* AuLiSrGeS2Se2 (P1): AM05 formation energy -0.90 eV/atom
* gallium niobate (Cmcm): r2SCAN+D3(BJ) formation energy -2.43 eV/atom
* CsHI2 (I4/mcm): MACE-MPA-0 (machine-learned potential) elastic constant C44 4.74 GPa, Poisson's ratio (Hill average) 0.259, longitudinal speed of sound in a polycrystal 2.088 km/s, transverse speed of sound in a polycrystal 1.191 km/s, elastic Debye temperature 111.4 K
* trisodium vanadate (P-43m): LDA+U (remark: without LO-TO splitting) highest zone-center phonon 833 cm-1
* ordered Sn0.5Ge0.5 (Imm2): optB88-vdW density of states within about 0.2 eV of the Fermi level 0.038 states/eV per atom
* FeRhCoSi (F-43m): PBEsol+SOC density of states within about 0.2 eV of the Fermi level 1.384 states/eV per atom, largest spin moment on one atom 2.850 μB, largest orbital moment on one atom, in size 0.083 μB
* ordered Cd0.25Zn0.75Se0.25Te0.75 (Amm2), -0.5% equibiaxial strain in (010): M08-HX theoretical smallest direct gap 4.292 eV
* 2H-tantalum(IV) sulfide, -3% equibiaxial strain in (0001): HSE06+D3(BJ) volume 17.0 Å³/atom [lab value: unstrained TaS2 (P63/mmc): volume 19.18 Å³/atom (diffraction)]
* BTeF (Amm2): DD-r2SCANH theoretical smallest direct gap 3.492 eV
* BiIn2Sb (P-4m2): DFT-PBEsol volume 36.3 Å³/atom
* GaB2NAs2 (P3m1), at 6 GPa: DFT-PBEsol lowest optical phonon at the zone centre (negative if imaginary) 103.3 cm⁻¹
* ZrTiSnSe6 (P3m1), +1.5% uniaxial strain along [0001], other dimensions held: rVV10 (remark: doubtful: the gap is so narrow that the bands may be crossed or inverted) theoretical smallest direct gap 0.259 eV
* Hf4NiCu (P4/mmm): hybrid DFT (HSE06) volume 18.5 Å³/atom
* SnCaN2O8 (C2/m): DFT (r2SCAN) formation energy -0.88 eV/atom
* ordered Hg0.25Zn0.75Se0.5Te0.5 (Cm): DFT (r2SCAN) lowest optical phonon at the zone centre (negative if imaginary) 25.19 cm⁻¹
* Mn2Ge (P63/mmc), +1% biaxial strain in (0001), no Poisson relaxation: rev-vdW-DF2 density of states within about 0.2 eV of the Fermi level 0.956 states/eV per atom, spin polarisation near the Fermi level -17.44 %, largest spin moment on one atom 2.329 μB, energy relative to the unstrained cell 2.925 meV/atom, mean in-plane stress, positive in tension 4.056 GPa
* Ag2AcBSe4 (I222): SevenNet-0 (machine-learned potential) shear modulus (Hill average) 17.71 GPa, Young's modulus (Hill average) 47.73 GPa, highest zone-centre vibration of the computed cell 517.0 cm⁻¹, Poisson's ratio (Hill average) 0.348, longitudinal speed of sound in a polycrystal 3.331 km/s, transverse speed of sound in a polycrystal 1.609 km/s
* calcium ferrite-type strontium scandate: DFT-PBEsol (remark: without LO-TO splitting) highest zone-center phonon 631 cm-1
* cristobalite silicon dioxide (P41212): rigid-ion Morse (force field) volume 13.3 Å³/atom [lab value: volume 14.35 Å³/atom (diffraction)]
* α-PbO2-type germanium oxide (Pbcn), sheared by +1.5% between the [010] and [100] axes: PBEsol+D3(BJ) theoretical band gap 2.03 eV [lab value: unstrained GeO2 (rutile, P42/mnm): band gap 4.68 eV]
* GaAgPtPd (I4/mmm): hybrid DFT (HSE06) formation energy -0.57 eV/atom
* BiYNa2TeSe3 (Pm): DD-PBE0 theoretical band gap 2.41 eV
* Nb2InC MAX phase (P63/mmc): DFT (LDA) volume 15.1 Å³/atom
* AgAlGe (F-43m): DFT-PBEsol volume 19.1 Å³/atom
* Ag2MgTe2 (P-3m1): DFT (LDA) electron effective mass 0.18 m_e
* spinel zinc silicate: r2SCAN+D3(BJ)-ATM volume 9.6 Å³/atom [lab value: Zn2SiO4 (R-3): volume 12.46 Å³/atom (diffraction)]
* Ag2BaSiS3Se (P1): optB88-vdW electron effective mass 0.24 m_e
* BiSrK (F-43m): DFT-PBEsol bulk modulus 20 GPa
* Cu2Pt3La (P6/mmm): DFT (LDA) density of states within about 0.2 eV of the Fermi level 0.483 states/eV per atom
* MoAs (P4/nmm): PET-OMAD-S (machine-learned potential) volume 15.3 Å³/atom
* ZnGeP2 (P-4m2): DFT-PBEsol volume 19.6 Å³/atom [lab value: ZnGeP2 (I-42d): volume 20.05 Å³/atom (diffraction)]
* LuCoZn (Imma): DFT-PBEsol density of states within about 0.2 eV of the Fermi level 0.649 states/eV per atom, shear modulus (Hill average) 55.80 GPa, Young's modulus (Hill average) 145.2 GPa, Poisson's ratio (Hill average) 0.301, longitudinal speed of sound in a polycrystal 4.251 km/s, transverse speed of sound in a polycrystal 2.268 km/s